Simulation summary

1. Ir$_2$Mn [Cmmm], uniaxial strain ∥ [010]: +3.6%: r²SCAN (remark: without LO-TO splitting) highest-frequency Γ mode without LO–TO splitting 236 1/cm
2. ordered Mg$_{0.75}$Zn$_{0.25}$O [P4/mmm], uniaxially strained by -4.5% along [100], zero transverse strain: B1WC theoretical bandgap 4.36 eV
3. InCu$_4$Er [F$\bar{4}$3m]: GGA-PBEsol ρ$_{calc}$ 9.887 g cm⁻³, ⟨d$_{NN}$⟩ 2.655 Å, cell length a 7.116 Å, average distance from the Er site to its 16 nearest neighbors 2.983 Å
4. RbNa2H3 [Immm]: GGA-PBEsol static ε$_r$ 9.3
5. AuScGe [F$\bar{4}$3m], uniaxial strain ∥ [111]: -1.6%: PET-OMAD-S (machine-learned potential) volume 19.7 Å³/atom; vs experimental value: unstrained AuScGe (P63mc): volume = 18.34 Å³/atom (diffraction)
6. Zn$_2$CdBeS$_4$ [R3m]: r²SCAN+D3(BJ)-ATM orientationally averaged effective hole mass (harmonic average) 0.575 m_e
7. TaK$_2$SBr$_5$ [I4mm]: r²SCAN+rVV10 (remark: doubtful) orientationally averaged effective hole mass (harmonic average) 1.103 m_e
8. Al$_2$CuTi [I$\bar{4}$m2]: PET-OMat-S (machine-learned potential) modulus of rigidity (Hill average) 48.55 GPa, Young's modulus (Voigt–Reuss–Hill average) 125.7 GPa, ν$_H$ 0.295, longitudinal sound speed in the polycrystalline material 6.030 km/s, v$_t$ (polycrystal) 3.252 km/s, θ$_D$ from the mean sound velocity 438.6 K